First-principles data

With r²SCAN+U, we obtain for PbBiFeTiO$_6$ [Pc] a calculated density of 8.13 g/cm^3.

Calculations on AcTe [Pm$\bar{3}$m] with r²SCAN yield a volume of 34.1 Å3/atom.

Calculations on Li$_2$Ca$_3$N$_6$ [P6$_3$/mcm] with r²SCAN yield an rms electron velocity at the Fermi level of 3.89 10⁵ m/s.

Calculations on Gd$_3$RuO$_7$ [Cmc2$_1$] with r²SCAN yield a volume of 13.2 Å3/atom. When Gd3RuO7 (Cmcm) is measured, the volume is 13.11 Å³/atom (diffraction).